Calculated properties

When RbK5P2 (No. 156) is calculated with HSE06 (remark: without LO-TO splitting), the highest phonon wavenumber at q = 0 (without LO–TO splitting) is 173 cm^-1. We ran HSE12s on Zn2InN (No. 194) (cell parameters taken from Mg2InN) and found that its theoretical band-gap energy is 0.00 eV. When AuSbSe2 (No. 166) (cell parameters taken from AuIrSe2) is calculated with HSE06, the theoretical band-gap energy is 0.33 eV. When 2H-TaSe2 (-0.8% uniaxial deformation along [1-100]) is calculated with HSE06+D3(BJ), the wavenumber of the lowest-lying optical phonon at the Brillouin zone centre (negative if imaginary) is 22.13 cm^-1. We ran PBE0 on cubic MnZrF6 (No. 225) (biaxial ε_∥ = -1%, (001) plane) and found that its magnetization M is 0.62 Bohr magnetons per atom. When VTaCSe2 (No. 156) is calculated with r²SCAN+D3(BJ) (remark: without LO-TO splitting), the highest phonon wavenumber at q = 0 (without LO–TO splitting) is 589 cm^-1. When ZrRhPdAu (No. 47) (-1.6% uniaxial deformation along [010]) is calculated with PET-MAD-S 1.6 (machine-learned potential), the wavenumber of the lowest-lying optical phonon at the Brillouin zone centre (negative if imaginary) is 107.5 cm^-1. When Ca4Au2AsP (No. 10) is calculated with PET-MAD-S 1.6+D3(BJ) (machine-learned potential), the ΔE_f is -1.03 eV per atom. We ran MS-B86bl on Sr2PtZnN (No. 123) and found that its theoretical band-gap energy is 0.00 eV. When Cr4N (Cmmm) is calculated with HSE06 (remark: without LO-TO splitting), the highest phonon wavenumber at q = 0 (without LO–TO splitting) is 616 cm^-1. We ran HSE06 on Au2CrO2 (No. 164) (biaxial ε_∥ = -1%, (0001) plane) (remark: without LO-TO splitting) and found that its highest phonon wavenumber at q = 0 (without LO–TO splitting) is 609 cm^-1. We ran HSEsol on Rb2VI3F (Immm) and found that its largest atomic spin magnetic moment is 2.413 μ_B. When MnFeInGa (No. 47) ((010)-plane biaxial strain: -3%, cell clamped out of plane) is calculated with SevenNet-l3i5 (machine-learned potential) (remark: doubtful: it relaxed to a cell whose proportions differ from the given one's by over 8%), the strain energy is 15.02 meV/atom and the average in-plane stress (tensile positive) is -5.816 GPa. When Ta2O5 (No. 65) ([100], [010] shear strain component = +1.2%) is calculated with GGA-PBEsol, the theoretical E_g^dir is 2.752 eV. Experiment gives unstrained Ta2O5 (Amm2) a band gap of 4.0 eV (powder, diffuse reflectance). When RaPtBr6 (No. 166) is calculated with SCAN, the theoretical band-gap energy is 1.17 eV. We ran HSE06 on LuPdP (No. 38) and found that its DOS near E_F (about ±0.4 eV) is 0.269 states/eV per atom. We ran GFN1-xTB (tight binding) on TaNb3S8 (No. 12) and found that its DOS near E_F (about ±0.4 eV) is 0.847 states/eV per atom, its G_H is 44.04 GPa, its Hill-averaged Young's modulus is 111.5 GPa and its VRH Poisson's ratio is 0.267. We ran GGA-PBEsol on CsBrCl2 (No. 194) and found that its average ε_∞ is 2.426, its long-wavelength refractive index n_∞ averaged over polarisation directions is 1.558 and its double refraction (n_e − n_o) is 0.424. When epsilon-InSe (P-6m2) (at 4 GPa) is calculated with HSEsol, the theoretical band-gap energy is 1.19 eV. As measured, InSe (P-6m2) at ambient pressure has a band gap of 1.31 eV (4 K, near-band-edge photoluminescence peak). When InGaAl2N4 (Cm) is calculated with r²SCAN, the ΔE_f is -0.94 eV per atom. When SbGa3P2As2 (P3m1) (at 4 GPa) is calculated with WC, the DOS near E_F (about ±0.2 eV) is 0.294 states/eV per atom. When GaPSSe3 (No. 1) (biaxial ε_∥ = +0.5%, (001) plane) is calculated with HSE06, the theoretical band-gap energy is 2.59 eV. We ran GGA-PBEsol on Nb2Ta2CN2 (No. 44) and found that its bulk modulus B_0 is 299 GPa. When LaIrGaN (No. 129) is calculated with r²SCAN, the DOS near E_F (about ±0.2 eV) is 0.335 states/eV per atom. When MgHg2S3 (No. 36) is calculated with HSE06, the a-axis length is 12.37 angstrom, the lattice constant b is 7.141 angstrom, the unit cell dimension c is 6.739 angstrom, the density ρ is 5.823 g/cm³, the mean distance to the closest neighbouring atom is 2.488 angstrom and the average distance between S and its 4 nearest neighbours is 2.526 angstrom. We ran GGA-PBEsol on Sr2CdO3 (I4/mmm) (at 16 GPa) and found that its average ε_∞ is 4.699, its long-wavelength refractive index n_∞ averaged over polarisation directions is 2.168 and its double refraction (n_e − n_o) is 0.009. When LaHfNi2Ge2 (No. 164) is calculated with r²SCAN, the ΔE_f is -0.80 eV per atom. When MgTiTeO6 (No. 149) is calculated with HSEsol (remark: doubtful), the hole eff. mass (directional harmonic avg.) is 2.315 m_0. We ran PET-OMat-S (machine-learned potential) on Hf2SnGeO8 (No. 35) and found that its wavenumber of the lowest-lying optical phonon at the Brillouin zone centre (negative if imaginary) is 87.57 cm^-1. When BaMoBiO6 (No. 149) is calculated with SevenNet-l3i5 (machine-learned potential), the stiffness matrix element C44 is 23.29 GPa, the VRH Poisson's ratio is 0.342, the longitudinal acoustic velocity (polycrystalline average) is 4.152 km/s, the polycrystalline shear wave velocity is 2.034 km/s and the θ_D^el is 261.5 K. When HfTi2Te6 (No. 162) is calculated with rev-vdW-DF2, the ΔE_f is -0.86 eV per atom. We ran GGA-PBEsol on Pb2SnSiAs4 (No. 82) (remark: doubtful: it relaxed to a cell whose proportions differ from the given one's by over 8%) and found that its wavenumber of the lowest-lying optical phonon at the Brillouin zone centre (negative if imaginary) is 17.64 cm^-1.